Simulation summary

## PbSn4SeTe4 (I4/mmm)
r2SCAN meta-GGA results
cell parameter a: 4.479 angstrom
c-axis length: 31.65 angstrom
theoretical density: 6.649 g cm⁻³
average distance from each atom to its closest neighbor: 3.132 angstrom

## SnGeSb<sub>2</sub>S<sub>5</sub> (R3m)
rVV10 results
C44: 13.26 GPa
ν<sub>VRH</sub>: 0.322

## Ti<sub>4</sub>Nb<sub>4</sub>SeS<sub>3</sub> (I4mm)
vdW-DF-cx results
remark: doubtful: it includes the strain energy of another functional's geometry
ΔE<sub>mix</sub> vs. P4/nmm TiNbSe and P4/nmm TiNbS: 5.216 meV/atom

## Y<sub>2</sub>MnRe<sub>3</sub>Al<sub>4</sub>C<sub>2</sub> (Fmmm), using the Y<sub>2</sub>MnFe<sub>3</sub>Al<sub>4</sub>C<sub>2</sub> cell parameters
vdW-DF-cx results
calculated energy gap: 0.00 eV

## Ba<sub>2</sub>La<sub>4</sub>SO<sub>7</sub> (R3m), under biaxial strain of +1.5% in the (0001) plane
r2SCAN meta-GGA results
remark: without LO-TO splitting
highest-frequency Γ mode without LO–TO splitting: 453 cm⁻¹

## Ga<sub>7</sub>P<sub>3</sub>N<sub>2</sub>Sb<sub>2</sub> (R3m)
GGA-PBEsol results
remark: without LO-TO splitting
highest-frequency Γ mode without LO–TO splitting: 591 cm⁻¹

## Ta<sub>3</sub>W<sub>2</sub>Mo (P4/mmm)
HSE06 hybrid DFT results
heat of formation: -0.12 eV per atom

## Nb4Rh4Bi3Sb (P-43m)
optB88-vdW results
remark: doubtful
heat of formation: -0.08 eV per atom

## In3AlNAs3 (Cm), on the lattice of In3AlNP3
r2SCAN meta-GGA results
calculated energy gap: 0.00 eV

## silver indium selenide (AgInSe<sub>2</sub>) (R-3m)
rMS-RPBEl results
average volume per atom: 22.7 Å³/atom
lab value: AgInSe2 (I-42d): volume 27.27 Å³/atom (diffraction)

## Cd3Sn3Bi2AsSb3 (Cm)
r2SCAN+SOC results
remark: doubtful: it includes the strain energy of another functional's geometry
heat of formation: -0.01 eV per atom

## Ge<sub>2</sub>S<sub>3</sub> (R-3)
HISS results
calculated energy gap: 1.02 eV

## Sn<sub>3</sub>SSe<sub>5</sub> (P3m1)
optB88-vdW results
heat of formation: -0.36 eV per atom

## Ca<sub>2</sub>MgTe<sub>3</sub> (P-3m1)
GGA-PBEsol results
average volume per atom: 29.3 Å³/atom

## OsPd<sub>5</sub> (Cmmm)
r2SCAN meta-GGA results
average volume per atom: 14.7 Å³/atom

## ordered Rb<sub>0.5</sub>K<sub>0.5</sub>Cl (Fm-3m)
revPBE0 results
average volume per atom: 31.4 Å³/atom